First-principles data

Formula, Space group, System, Theory, Remark, Result, measured
RbKCl2F12, R-3, -2% biaxial strain in the (11-20) plane, HSE06, -, computed band-gap energy 4.60 eV, -
CeRuCr, Imma, -, PBEsol, not the ground state; doubtful, D_calc 9.866 g/cm³; mean nearest-neighbor separation 2.575 Å; a-axis lattice constant 4.488 Å; b-axis length 5.683 Å; lattice constant c 7.739 Å; Cr-site bond length averaged over the 6 nearest neighbours 2.514 Å, -
HgCd3Zn4Te8, R3m, +3.6% [0001]/[1-100] shear strain, GLLB-SC, -, conduction-band effective mass 0.07 m_0, -
MgCu2SiSe4, Pmn21, +1.5% equibiaxial strain in (010), PBEsol, -, volume 22.0 A^3/atom, "unstrained MgCu2SiSe4 (Pmn21): volume = 21.98 Å³/atom (293 K, diffraction)"